With r2SCAN, we obtain for AlGa5P4Sb2 (Pmm2, no. 25) a calculated smallest direct gap of 0.728 eV. With r2SCAN, we obtain for Pb2Cd2SeTe3 (R3m, no. 160) (in the Cd2Hg2SeTe3 lattice) a calculated smallest direct gap of 1.213 eV. With evGW0@r2SCAN, we obtain for BaGeTeO6 (P-6c2, no. 188) a calculated smallest direct gap of 6.361 eV. Calculations on WBaSe4 (I4_1/amd, no. 141) ((001) plane strained biaxially by +2%, remaining dimensions unchanged) with HSE06 yield a calculated smallest direct gap of 1.803 eV. Calculations on half-Heusler lithium zinc arsenide with r2SCAN yield a calculated smallest direct gap of 1.230 eV. Experiment gives it a band gap of 1.51 eV (300 K, optical absorption edge). With DD-RSH-CAM, we obtain for Al4N3P (Cm, no. 8) ([010], [100] shear strain component = +0.75%) a calculated smallest direct gap of 1.591 eV. Calculations on Al4InSbAs4 (R3m, no. 160) (-0.5% equibiaxial strain in (11-20)) with HSEsol+SOC yield a calculated smallest direct gap of 1.226 eV, an energy relative to the unstrained cell of 0.552 meV/atom and a mean in-plane stress, positive in tension of -0.724 GPa. Calculations on Al3In3Sb2As4 (P3m1, no. 156) ((11-20) plane strained biaxially by -3%, remaining dimensions unchanged) with HSE06 yield a calculated smallest direct gap of 1.104 eV, an energy relative to the unstrained cell of 23.98 meV/atom and a mean in-plane stress, positive in tension of -4.897 GPa. With GLLB-SC, we obtain for V2MoO8 (Cmm2) (-1% biaxial strain in the (001) plane) a calculated smallest direct gap of 2.874 eV. With PBEsol, we obtain for powellite (calcium molybdate) (-0.5% equibiaxial strain in (110)) a calculated smallest direct gap of 3.355 eV. Experiment gives unstrained CaMoO4 (tetragonal scheelite, I41/a) a band gap of 3.79 eV (powder, UV-vis diffuse reflectance). With evGW0@r2SCAN, we obtain for ordered AlP0.5Sb0.5 (Cm, no. 8) a calculated smallest direct gap of 1.776 eV. With HSE06, we obtain for PbBaBO3Br (P3, no. 143) a calculated smallest direct gap of 5.269 eV.